Simulation summary

## monoclinic ordered Si0.5Ge2.5N4 [Pm, #6]
HSE06@PBE results
calculated E_g: 3.7 eV

## Hf3Si3N8 [P-6]
HSE06@PBE results
calculated E_g: 3.4 eV

## rock-salt KBr [Fm-3m, #225]
PBEsol results
calculated E_g: 4.4 eV
measured: band gap = 7.5 eV (rock-salt, approximate)

## tetragonal ordered Sn0.25Si0.25Ge0.5 [P-4m2, #115]
r²SCAN results
calculated E_g: 0.3 eV

## B3 AlP, +2% (001) biaxial strain, out-of-plane dimension fixed
GW (G0W0 from PBE) results
calculated E_g: 2.2 eV
measured: unstrained AlP (zincblende, F-43m): band gap = 2.42 eV (300 K, indirect)

## trigonal ordered Ta0.75Nb0.25S1.75Se0.25 [P3m1, #156]
LDA+SOC results
calculated E_g: 0.0 eV

## CaLaAlO4 [I4mm]
PBE0@PBE results
calculated E_g: 5.7 eV

## cubic LiTiPt2 [Fm-3m, #225]
PBE results
calculated E_g: 0.0 eV

## hexagonal Ag6MnO4 [P63mc, #186]
PBEsol results
calculated E_g: 0.0 eV

## In2S3 [R-3m], on the lattice of Sb2S3
LDA results
calculated E_g: 0.3 eV
measured: unstrained In2S3 (beta, tetragonal, I41/amd): band gap = 2.0 eV (single crystal, optical absorption)

## cubic BaTiO3 [Pm-3m], -1.2% biaxial strain in the (001) plane
B3LYP results
calculated E_g: 3.3 eV
measured: unstrained BaTiO3 (Pm-3m): band gap = 3.41 eV (thermal gap from high-temperature equilibrium conductivity (above 600 C), conductivity minimum vs PO2)

## HfNI, freestanding sheet, +1% in-plane biaxial strain
HSEsol results
calculated E_g: 1.9 eV

## orthorhombic TaWAs2 [Pmm2, #25], [001] axis strained uniaxially by -1.5%
r²SCAN results
calculated E_g: 0.0 eV

## PtSe2, freestanding sheet, +2.4% in-plane biaxial strain
HSE06 results
remark: doubtful: the k-points may have missed a band edge, or a crossing of bands
calculated E_g: 1.8 eV

## hexagonal CrNiAs [P-62m, #189], +6.75% [11-20]/[1-100] shear strain
PBE results
calculated E_g: 0.0 eV

## ScGa [Pm-3m]
WC results
calculated E_g: 0.0 eV